DFT results

r2SCAN gives CoPt3Ni2Ti3 (space group Imm2) a mass density of 11.39 g/cm^3, a mean nearest-neighbour (NN) spacing of 2.459 Å, a lattice constant a of 2.793 Å, a b lattice parameter of 4.468 Å, a unit-cell parameter c of 21.14 Å and an average Ti-site bond length (11 nearest neighbors) of 2.694 Å. PBEsol predicts that MgLaZn2In (space group F222) (F222 order) has a mass density of 6.193 g/cm^3, a mean nearest-neighbour (NN) spacing of 2.717 Å, a lattice constant a of 6.225 Å, a b lattice parameter of 11.30 Å and a unit-cell parameter c of 18.70 Å. r2SCAN gives SrPdS (space group I41md) a mass density of 5.799 g/cm^3, a mean nearest-neighbour (NN) spacing of 2.691 Å, a lattice constant a of 4.163 Å, a unit-cell parameter c of 14.95 Å and an average S-site bond length (3 nearest neighbors) of 2.448 Å. r2SCAN predicts that BaBiLiSSe2 (space group Cmcm) has a mass density of 5.688 g/cm^3, a mean nearest-neighbour (NN) spacing of 2.696 Å, a lattice constant a of 4.273 Å, a b lattice parameter of 13.99 Å, a unit-cell parameter c of 10.61 Å and an average Bi-site bond length (6 nearest neighbors) of 2.909 Å. r2SCAN predicts that Pt5Al6 (space group Immm) has a mass density of 11.38 g/cm^3, a mean nearest-neighbour (NN) spacing of 2.572 Å, a lattice constant a of 4.207 Å, a b lattice parameter of 6.259 Å, a unit-cell parameter c of 12.60 Å and a mean radius of the first coordination shell around the platinum site of 2.785 Å. HSE06+D3 gives C6H14S5 (space group C2) (at 3 GPa) a mass density of 1.669 g/cm^3, a mean nearest-neighbour (NN) spacing of 1.202 Å and a mean radius of the first coordination shell around the sulfur site of 1.344 Å. r2SCAN predicts that Nb2Pd3Ag (space group P4mm, tetragonal) has a mass density of 10.44 g/cm^3, a mean nearest-neighbour (NN) spacing of 2.753 Å, a lattice constant a of 3.379 Å, a unit-cell parameter c of 8.538 Å and an average Nb-site bond length (10 nearest neighbors) of 2.793 Å. PBEsol predicts that PtNi (space group Pmmn, orthorhombic) has a mass density of 16.30 g/cm^3, a mean nearest-neighbour (NN) spacing of 2.511 Å, a lattice constant a of 2.671 Å, a b lattice parameter of 3.688 Å, a unit-cell parameter c of 5.251 Å and an average Ni-site bond length (12 nearest neighbors) of 2.616 Å. r2SCAN gives La4Pb2O (space group I4/mmm, tetragonal) a mass density of 7.699 g/cm^3, a mean nearest-neighbour (NN) spacing of 2.893 Å, a lattice constant a of 4.863 Å, a unit-cell parameter c of 17.98 Å and an average Pb-site bond length (9 nearest neighbors) of 3.478 Å. HSE06 predicts that CaIn2BaCl6 (space group R3, rhombohedral) has a mass density of 2.957 g/cm^3, a mean nearest-neighbour (NN) spacing of 2.868 Å, a lattice constant a of 7.825 Å, a unit-cell parameter c of 19.69 Å and an average Ba-site bond length (6 nearest neighbors) of 3.054 Å. r2SCAN predicts that Ni2AuAl5 (space group P2, monoclinic) has a mass density of 6.694 g/cm^3, a mean nearest-neighbour (NN) spacing of 2.572 Å, a lattice constant a of 4.643 Å, a b lattice parameter of 5.286 Å, a unit-cell parameter c of 4.727 Å and a lattice parameter β (conventional cell) of 106.1 deg. PBEsol predicts that CrMnGe (space group P63/mmc, hexagonal) has a mass density of 8.370 g/cm^3, a mean nearest-neighbour (NN) spacing of 2.392 Å, a lattice constant a of 4.147 Å, a unit-cell parameter c of 4.783 Å and an average Mn-site bond length (11 nearest neighbors) of 2.548 Å. r2SCAN gives Ca2Ag2Ni7Au (space group Pm) a mass density of 8.609 g/cm^3, a mean nearest-neighbour (NN) spacing of 2.563 Å, a lattice constant a of 5.040 Å, a b lattice parameter of 4.929 Å, a unit-cell parameter c of 7.018 Å and a lattice parameter β (conventional cell) of 91.03 deg. PBEsol gives LaCoSi2 (space group Cmcm) a mass density of 6.059 g/cm^3, a mean nearest-neighbour (NN) spacing of 2.503 Å, a lattice constant a of 4.105 Å, a b lattice parameter of 16.93 Å, a unit-cell parameter c of 4.006 Å and an average Co-site bond length (4 nearest neighbors) of 2.288 Å. PBEsol gives ScFeAl2 (space group Cmcm) (spins alternating (100) planes) a mass density of 4.106 g/cm^3 and a mean nearest-neighbour (NN) spacing of 2.495 Å. rev-vdW-DF2 gives Mn2CrS6 (space group C2/m, monoclinic) a mass density of 3.873 g/cm^3, a mean nearest-neighbour (NN) spacing of 2.323 Å, a lattice constant a of 11.99 Å, a b lattice parameter of 3.332 Å, a unit-cell parameter c of 7.815 Å and a lattice parameter β (conventional cell) of 103.4 deg. HSE06 gives burnt lime (uniaxial strain ∥ [110]: +1.2%) a mass density of 3.349 g/cm^3, a mean nearest-neighbour (NN) spacing of 2.393 Å, a shortest Ca–neighbor distance in the first coordination shell of 2.393 Å, a maximum distance from Ca to its first-shell neighbors of 2.411 Å and a mean transverse normal strain of -0.254 %. As measured, unstrained CaO (lime, cubic, Fm-3m) has a density of 3.3 g/cm³. r2SCAN gives Mg7MnO8 (space group P4/mmm, tetragonal) a mass density of 3.864 g/cm^3, a mean nearest-neighbour (NN) spacing of 2.096 Å, a lattice constant a of 4.233 Å, a unit-cell parameter c of 8.470 Å and an average Mn-site bond length (6 nearest neighbors) of 2.141 Å. PBEsol gives IrRh2Fe3Pd2 (space group Fmmm, orthorhombic) a mass density of 12.19 g/cm^3, a mean nearest-neighbour (NN) spacing of 2.654 Å, a lattice constant a of 7.488 Å, a b lattice parameter of 7.525 Å, a unit-cell parameter c of 7.526 Å and an average Pd-site bond length (12 nearest neighbors) of 2.656 Å. PBEsol gives CeCu3B2 (space group P6/mmm, hexagonal) a mass density of 8.197 g/cm^3, a mean nearest-neighbour (NN) spacing of 2.230 Å, a lattice constant a of 5.381 Å, a unit-cell parameter c of 2.846 Å and an average Cu-site bond length (4 nearest neighbors) of 2.107 Å. r2SCAN predicts that Rh2CoAgAl4 (space group R-3m) has a mass density of 7.406 g/cm^3, a mean nearest-neighbour (NN) spacing of 2.494 Å, a lattice constant a of 4.221 Å, a unit-cell parameter c of 20.95 Å and an average Ag-site bond length (14 nearest neighbors) of 2.817 Å. PBEsol predicts that CuNb (space group Pm-3m) has a mass density of 8.821 g/cm^3, a mean nearest-neighbour (NN) spacing of 2.674 Å, a lattice constant a of 3.088 Å and an average Nb-site bond length (8 nearest neighbors) of 2.674 Å. HSE06 gives rubidium fluoride (space group R3m, rhombohedral) a mass density of 3.776 g/cm^3, a mean nearest-neighbour (NN) spacing of 2.835 Å, a lattice constant a of 3.926 Å, a unit-cell parameter c of 20.65 Å and an average F-site bond length (6 nearest neighbors) of 2.846 Å. Measurements on RbF (NaCl structure, Fm-3m) find a density of 3.844 g/cm³ (298 K, X-ray density, X-ray diffraction). PBEsol gives TiBi (space group P213, cubic) a mass density of 10.18 g/cm^3, a mean nearest-neighbour (NN) spacing of 2.848 Å, a lattice constant a of 5.513 Å and an average Ti-site bond length (13 nearest neighbors) of 3.154 Å. r2SCAN+D3(BJ) gives Cu2VCl6 (space group R3, rhombohedral) a mass density of 3.439 g/cm^3, a mean nearest-neighbour (NN) spacing of 2.216 Å, a lattice constant a of 6.175 Å, a unit-cell parameter c of 17.14 Å and an average V-site bond length (6 nearest neighbors) of 2.349 Å. r2SCAN gives Cd3SnS2Se2 (space group Pmm2, orthorhombic) a mass density of 6.207 g/cm^3, a mean nearest-neighbour (NN) spacing of 2.792 Å, a lattice constant a of 4.008 Å, a b lattice parameter of 5.663 Å, a unit-cell parameter c of 7.992 Å and an average Cd-site bond length (6 nearest neighbors) of 2.820 Å. PBEsol predicts that disodium carbonate (space group P21/m, monoclinic) has a mass density of 2.394 g/cm^3, a mean nearest-neighbour (NN) spacing of 1.618 Å, a lattice constant a of 3.236 Å, a b lattice parameter of 9.527 Å, a unit-cell parameter c of 4.771 Å and a lattice parameter β (conventional cell) of 91.80 deg. As measured, Na2CO3 (C2/m) has a density of 2.532 g/cm³ (at STP). r2SCAN predicts that Nb5Se4 (space group I4/m, tetragonal) has a mass density of 7.595 g/cm^3, a mean nearest-neighbour (NN) spacing of 2.641 Å, a lattice constant a of 9.940 Å, a unit-cell parameter c of 3.454 Å and a mean radius of the first coordination shell around the niobium site of 2.970 Å. Experimentally, Nb5Se4 (I4/m) has a = 9.852 Å (298 K, powder X-ray diffraction). HSE06 predicts that In2Ga2BAs5 (space group Imm2, orthorhombic) (Imm2 ordering, 60% unlike pairs) has a mass density of 5.481 g/cm^3 and a mean nearest-neighbour (NN) spacing of 2.414 Å. PBEsol predicts that Co2FePtNi2 (space group P4mm, tetragonal) has a mass density of 11.71 g/cm^3, a mean nearest-neighbour (NN) spacing of 2.478 Å, a lattice constant a of 2.558 Å, a unit-cell parameter c of 10.54 Å and an average Co-site bond length (12 nearest neighbors) of 2.518 Å. rVV10 predicts that CH4N2Te (space group P21212, orthorhombic) has a mass density of 2.548 g/cm^3, a mean nearest-neighbour (NN) spacing of 1.201 Å, a lattice constant a of 4.479 Å, a b lattice parameter of 8.127 Å, a unit-cell parameter c of 6.146 Å and a mean radius of the first coordination shell around the tellurium site of 2.111 Å. PBEsol predicts that Rb2InAuH6 (space group I4/mmm, tetragonal) has a mass density of 5.763 g/cm^3, a mean nearest-neighbour (NN) spacing of 2.063 Å, a lattice constant a of 5.636 Å, a unit-cell parameter c of 8.868 Å and an average In-site bond length (2 nearest neighbors) of 1.999 Å.